Calculated properties

- stannite CdCu2GeTe4, Au at the Cu position (Au_Cu), 25% Au: r²SCAN cell length a 6.235 Å, c-axis lattice parameter 12.09 Å, mean distance between the dopant and its 4 nearest neighbours 2.714 Å, change in average atomic volume 2.529 %
- trigonal NbTaN (P-3m1): r²SCAN cell length a 3.098 Å, c-axis lattice parameter 9.749 Å, theoretical density 11.80 g cm⁻³, mean nearest-neighbour distance 2.173 Å, minimum atomic pair distance r_min 2.173 Å
- Pt3Se4Te2, Bi substituting for Pt (next to 3 Se and 3 Te) in a sheet, 1 in 9: HISS (remark: doubtful) electron affinity (EA) 4.67 eV
- skippenite (Bi2Se2Te), Br at the Te position (Br_Te), 1 in 7: r2SCAN+D3(BJ) cell length a 4.249 Å, c-axis lattice parameter 29.84 Å, mean distance between the dopant and its 6 nearest neighbours 3.299 Å, change in average atomic volume 0.230 %
- monoclinic Mg2Sr3As4 (C2/m): PBEsol+D3(BJ) theoretical E_gap 0.00 eV
- trigonal SrBa2S3(10-10) slab (P-3m1), 15.2 Å film: AM05 theoretical E_gap 1.59 eV
- CaSr2I6, neutral Sr monovacancy (V_Sr) in a sheet, 45-atom cell: HSE06 geometric thickness (center to center of the outermost atoms) 3.847 Å, mean radial shift ⟨Δr⟩ of the defect's first neighbours (negative if inward) -0.292 Å, maximum host-atom displacement 0.929 Å
- tetragonal MgSr4Ba5 (P4/mmm): SevenNet-l3i5 (machine-learned potential) average volume per atom 57.4 Å³ per atom
- tetragonal SnCoTi4(101) slab (P4/mcc), 4.0 Å film: PBEsol specific surface energy 1.71 J/m²
- monoclinic ZnCdSiO4 (Cm), Au at the Zn position (Au_Zn) (3-fold site), 1 in 4: PBEsol substitution energy 4.34 eV
- hexagonal GaAgSc(10-10) slab (P-62m), 19.2 Å film: r²SCAN vacuum work function 3.92 eV
- trigonal HgNaRbF6 (P312): PET-MAD-S 1.6 (machine-learned potential) (remark: doubtful: the cell is unstable against strain in DFT) elastic modulus C11 27.59 GPa, elastic modulus C12 24.05 GPa, elastic modulus C13 17.03 GPa, elastic modulus C33 28.35 GPa, elastic modulus C44 9.30 GPa
- tetragonal Ta2Se (P4/nmm), Gd at the Ta position (Gd_Ta) (14-fold site), 1 in 16: r2SCAN+D3(BJ) N(E) within ~0.4 eV of E_F 0.516 states/eV per atom, degree of spin polarisation around E_F -2.07 %
- trigonal Mo3Nb3CN5 (P3m1), P at the C position (P_C), 1 in 4: HSE06 N(E) within ~0.4 eV of E_F 0.320 states/eV per atom
- monoclinic Ta2PtS6 (C2/m): r2SCAN+D3(BJ) N(E) within ~0.4 eV of E_F 0.104 states/eV per atom
- HfNiGe2 (P21/m): HSE06 average volume per atom 15.7 Å³ per atom
- MgZnAl (P-62m): PBEsol N(E) within ~0.4 eV of E_F 0.346 states/eV per atom
- HfPt2S2Se4 (C2/m), sheet, 1 layer: rVV10 electron affinity (EA) 4.77 eV
- ferroelectric NbLiO3, Ca at the Li position (Ca_Li), 1 in 8: HSE06 substitution energy -0.27 eV
- orthorhombic Cu2MgO3 (Pmmn): PET-OMat-S (machine-learned potential) average volume per atom 10.4 Å³ per atom [experiment: volume = 9.94 Å³/atom (diffraction)]
- KS (P-62m), N substituting for S (site 1 of 2), 1 in 18: r²SCAN net spin magnetic moment per cell 1 Bohr magnetons, largest local spin magnetic moment μ_spin 0.466 Bohr magnetons
- monoclinic Sc7Y3(010) slab (C2/m), 9.4 Å film: HISS (remark: doubtful: it includes the strain energy of another functional's geometry) specific surface energy 1.06 J/m²
- orthorhombic GaSBr (Pmn2_1), freestanding sheet, 1 layer: HISS+SOC theoretical lowest direct band-gap energy E_dir 4.239 eV
- GaCr2C MAX phase (P6_3/mmc): HSE06 N(E) within ~0.4 eV of E_F 0.355 states/eV per atom
- monoclinic Ni2Pt2Co3Fe3 (Pm), Pd at the Pt position (Pd_Pt) (14-fold site), 1 in 6: HSE06 (remark: doubtful: the cells may be in different spin or electronic states, so their differences needn't come from the stated change) N(E) within ~0.4 eV of E_F 0.305 states/eV per atom, degree of spin polarisation around E_F -35.99 %, net spin magnetic moment per cell 52.83 Bohr magnetons, largest local spin magnetic moment μ_spin 3.310 Bohr magnetons
- tetragonal ordered LaIn0.2Al0.8 (P4/mmm), neutral Al monovacancy (V_Al) (site 2 of 2), 40-atom cell: HSE12s N(E) within ~0.4 eV of E_F 0.470 states/eV per atom
- monoclinic ScYLa2O6 (Pm), neutral O monovacancy (V_O) (site 6 of 6), 30-atom cell: r²SCAN mean radial shift ⟨Δr⟩ of the defect's first neighbours (negative if inward) 0.055 Å, maximum host-atom displacement 0.130 Å
- monoclinic CoFeCuGe2 (P2/c): PBEsol N(E) within ~0.4 eV of E_F 0.664 states/eV per atom
- CoIr2Ru, (100) thin film, about 8 Å thick ({110} on the underlying tetragonal axes): HSE06 N(E) within ~0.2 eV of E_F 0.639 states/eV per atom, degree of spin polarisation around E_F -17.91 %, largest local spin magnetic moment μ_spin 2.343 Bohr magnetons
- CsNiC2N2Cl (I4/mmm): WC theoretical width of the largest electronic gap close to E_F 0.745 eV, theoretical energy of the lowest unoccupied state relative to the highest occupied state 0.745 eV
- rhombohedral MoZrN2 (R-3), Sc at the Zr position (Sc_Zr) (site 2 of 2), 1 in 12: HSE06 N(E) within ~0.4 eV of E_F 0.224 states/eV per atom
- monoclinic HfLi2Na2O4 (C2/m): DSH theoretical width of the largest electronic gap close to E_F 6.634 eV, theoretical energy of the lowest unoccupied state relative to the highest occupied state 6.634 eV